DFT results

| Formula | Symmetry | Case | Method | Remark | Result | measured |
|---|---|---|---|---|---|---|
| MgB$_2$HfO$_6$ | R-3, rhombohedral | - | LDA (VWN) | - | computed band gap 4.86 eV | - |
| rock-salt TiN | Fm-3m, cubic | - | optB88-vdW | - | bulk modulus 283 GPa | bulk modulus = 292 GPa |
| PtNi$_5$ | Pmmm, orthorhombic | -1% uniaxial strain along [001] | DFT-PBE | - | longest distance from Pt to its first shell of neighbours 2.603 Å; mean transverse strain 0.337 % | - |
| Ti$_{12}$In$_2$TlSn | P-6m2, hexagonal | - | r²SCAN+SOC | - | computed band gap 0.00 eV | - |
| TaMoS$_3$Se | P3m1, trigonal | +1% biaxial strain in the (0001) plane | PBE+D3(BJ) | - | strain normal to the (0001) plane -0.282 % | - |
| ordered In$_{0.5}$Ga$_{0.25}$Al$_{0.25}$P | I-4, tetragonal | - | AM05 | doubtful | mean electron effective mass 0.17 m_e | - |
| GeSSe | P2/m, monoclinic | - | PBE+D3(BJ) | - | formation energy -0.25 eV/atom | - |
| Sc2O3 | R-3c | on the lattice of In2O3 | DFT-PBEsol | - | static dielectric constant 34.9 | unstrained Sc2O3 (phase not stated): static permittivity = 14 (single crystal, 298 K, 50 Hz to 50 kHz) |
| gamma-MgAgSb | - | - | DFT-r2SCAN | - | volume 23.0 Å³/atom | MgAgSb (I-4c2): volume = 22.27 Å³/atom (diffraction) |
| Co$_2$PtNiSi$_4$ | Pm, monoclinic | +2% biaxial strain in the (010) plane | PET-OMat-S (machine-learned potential) | - | energy relative to the unstrained cell 4.853 meV/atom; mean in-plane stress, positive in tension 3.090 GPa | - |
| ordered HgSe$_{0.5}$Te$_{0.5}$ | P3m1, trigonal | on the lattice of Cd2SeTe | DFT-PBE | without LO-TO splitting | highest zone-center phonon frequency 155 cm-1 | - |
| Sn3SiO8 | P3m1 | - | DFT-PBE | - | computed smallest direct gap 1.688 eV | - |